[PBE] ZrOs (Pm-3m): a = 3.282 Å, volumetric mass density = 13.22 g/cm³, mean distance to the closest neighbouring atom = 2.842 Å, minimum nearest-neighbour distance = 2.842 Å; vs lab value: a = 3.263 Å (diffraction)
[rev-vdW-DF2] TiMoTe4 (P-6m2, #187), Bi dopant on a Te site (Bi_{Te}) (next to 3 Ti), sublattice concentration 1/16: a = 3.576 Å, c-axis length = 14.14 Å, mean distance between the dopant and its 3 nearest neighbours = 3.026 Å, atomic volume change ΔΩ/Ω0 = 0.174 %
[PBE+D3(BJ)] BiSbSe3 (C2/m): a = 7.080 Å, lattice constant b = 4.084 Å, c-axis length = 18.93 Å, volumetric mass density = 6.944 g/cm³, mean distance to the closest neighbouring atom = 2.869 Å, average distance d_avg from Se to the 3 nearest atoms = 2.895 Å
[PBEsol] Sr4SSe3 (R-3m, #166), P dopant on a S site (P_{S}), sublattice concentration 1/4: a = 4.369 Å, c-axis length = 42.35 Å, mean distance between the dopant and its 6 nearest neighbours = 3.060 Å, atomic volume change ΔΩ/Ω0 = 0.595 %
[PBE+D3(BJ)] NbWS2Se2 (Pm, #6), As dopant on a Se site (As_{Se}) (site 4 of 4), x_As = 12.5%: a = 5.688 Å, lattice constant b = 3.286 Å, c-axis length = 12.26 Å, mean distance between the dopant and its 3 nearest neighbours = 2.560 Å, atomic volume change ΔΩ/Ω0 = -0.976 %
[LDA] NiAs-type SnCu (P63/mmc), Au substituting for Cu, 25% Au: a = 4.134 Å, c-axis length = 5.070 Å, mean distance between the dopant and its 8 nearest neighbours = 2.752 Å, atomic volume change ΔΩ/Ω0 = 5.629 %
[LDA] Ga2Al4PAs5 (P3m1, #156), Si dopant on an As site (Si_{As}) (site 5 of 5), sublattice concentration 1/15: a = 3.936 Å, c-axis length = 19.54 Å, mean distance between the dopant and its 4 nearest neighbours = 2.395 Å, atomic volume change ΔΩ/Ω0 = -0.008 %
[PBEsol] LiSr2ReO6 (I4/m): a = 5.510 Å, c-axis length = 7.972 Å, volumetric mass density = 6.373 g/cm³, mean distance to the closest neighbouring atom = 2.041 Å, minimum nearest-neighbour distance = 1.886 Å
[PBE] Na5ReO6 (C2/m, #12): a = 5.746 Å, lattice constant b = 9.841 Å, c-axis length = 5.669 Å; vs lab value: a = 5.688, c = 5.607 Å (on the paper's own axes)
[PBEsol] GaAlSb2 (P3m1, #156): a = 4.330 Å, c-axis length = 7.129 Å, volumetric mass density = 4.881 g/cm³, mean distance to the closest neighbouring atom = 2.655 Å, minimum nearest-neighbour distance = 2.654 Å
[LDA] IrPtGe2 (Pmn21, #31): a = 3.647 Å, lattice constant b = 5.490 Å, c-axis length = 6.141 Å, volumetric mass density = 14.38 g/cm³, mean distance to the closest neighbouring atom = 2.452 Å, minimum nearest-neighbour distance = 2.438 Å
[PBEsol] Mg6SnAs (Amm2, #38): a = 5.095 Å, lattice constant b = 5.978 Å, c-axis length = 11.56 Å